Computed values

formula & space group & case & lab value & functional & remark & result \\
\hline
Zr$_{2}$Pt$_{6}$B & Fm$\bar{3}$m & at the lattice parameters of V$_{2}$Pt$_{6}$B & - & HSE06 hybrid DFT & - & mean density of states in a window of roughly ±0.2 eV centred on E$_{F}$ 0.728 states/eV per atom \\
Sn$_{7}$Ge$_{2}$Si$_{5}$ & R3m & - & - & DFT (PBEsol) & - & volume per atom 27.3 Å3/atom \\
Cs3Na6SbAs2O12 & I222 & - & - & DFT (PBEsol) & - & ΔH$_{f}$ -1.70 eV atom⁻¹ \\
Mn$_{3}$P & Cmcm & - & Mn3P (I-4): volume 12.13 Å³/atom (diffraction) & DFT (PBEsol) & not the ground state & volume per atom 11.0 Å3/atom \\
In$_{2}$AsAl$_{2}$P$_{5}$ & I$\bar{4}$m2 & - & - & r2SCAN meta-GGA & - & mass density 3.752 g/cm^3; mean nearest-neighbour (NN) spacing 2.429 angstrom; unit-cell edge length a 4.167 angstrom; unit cell dimension c 26.18 angstrom; mean bond length between the As site and its 4 nearest neighbours 2.356 angstrom \\
cadmium cyanamide & R$\bar{3}$m & ε$_{biax}$ = -1.6% in the (0001) plane & - & vdW-DF3-opt1 & - & strain energy per atom 2.955 meV/atom; mean in-plane stress (negative in compression) -2.189 GPa \\
CuInSTe & R3m & - & - & r2SCAN meta-GGA & doubtful & mean Fermi speed 3.554 10⁵ m/s \\
In$_{3}$Al$_{2}$As$_{3}$Sb$_{2}$ & Imm2 & - & - & mBEEF & - & ΔH$_{f}$ -0.33 eV atom⁻¹ \\
Lu$_{2}$ZnSi$_{2}$ & Immm & - & - & optPBE-vdW & - & ΔH$_{f}$ -0.55 eV atom⁻¹ \\
In$_{4}$Al$_{2}$NAs$_{5}$ & P3m1 & pressurized to 1.5 GPa & - & PET-OMat-S (machine-learned potential) & - & volume per atom 24.5 Å3/atom \\
Zr$_{4}$Ga$_{3}$Al & Pmm2 & - & - & DFT (PBEsol) & - & ΔH$_{f}$ -0.62 eV atom⁻¹ \\
InGa$_{4}$As$_{4}$Sb & Cm & - & - & SevenNet-l3i5 (machine-learned potential) & - & volume per atom 26.0 Å3/atom \\
TiReSTe$_{3}$ & P3m1 & - & - & HSE06 hybrid DFT & - & mean density of states in a window of roughly ±0.2 eV centred on E$_{F}$ 0.456 states/eV per atom \\
C$_{6}$H$_{4}$BCl$_{3}$N$_{2}$Se & C2/m & pressurized to 3 GPa & - & PET-OMAD-S+D3(BJ) (machine-learned potential) & - & min. optical phonon freq. at Γ (imag. as negative) 80.02 cm-1 \\
Sc4BSb2 & I4/mmm & - & - & DFT (PBEsol) & - & mean density of states in a window of roughly ±0.2 eV centred on E$_{F}$ 0.688 states/eV per atom \\
BeMg$_{2}$Te$_{3}$ & Cmc2$_{1}$ & - & - & DD-r2SCANH & - & calculated band-gap energy 3.96 eV \\
rock-salt InP & Fm-3m & - & - & WC & - & mean density of states in a window of roughly ±0.2 eV centred on E$_{F}$ 0.548 states/eV per atom; mean Fermi speed 7.390 10⁵ m/s \\
Sn$_{3}$SeTe$_{2}$ & C2/c & - & - & PET-OMAD-S (machine-learned potential) & - & ΔH$_{f}$ -0.34 eV atom⁻¹ \\
V$_{5}$Ga$_{2}$C$_{3}$ & R$\bar{3}$m & - & - & PET-OMat-S (machine-learned potential) & - & K$_{0}$ 173 GPa \\
Hf$_{2}$Zr$_{2}$S$_{5}$Se$_{3}$ & Pm & - & - & HSE06+D3(BJ) & - & calculated smallest valence-to-conduction band gap at the same k-point 1.316 eV \\
Rb$_{2}$SeCl$_{4}$Br$_{2}$ & I4/mmm & at the lattice parameters of Rb$_{2}$SCl$_{4}$Br$_{2}$ & - & optPBE-vdW & - & reciprocal of the direction-averaged inverse hole effective mass 1.607 m_0 \\
FeMnPtPd2Ni3 & Pm & - & - & r2SCAN meta-GGA & - & net spin moment 1.25 μB per atom \\
CaHgZnSi$_{2}$ & I$\bar{4}$m2 & - & - & mBEEF & - & mean density of states in a window of roughly ±0.2 eV centred on E$_{F}$ 0.159 states/eV per atom \\
CrRu$_{4}$ & I4/m & - & - & SevenNet-l3i5 (machine-learned potential) & - & min. optical phonon freq. at Γ (imag. as negative) 118.3 cm-1 \\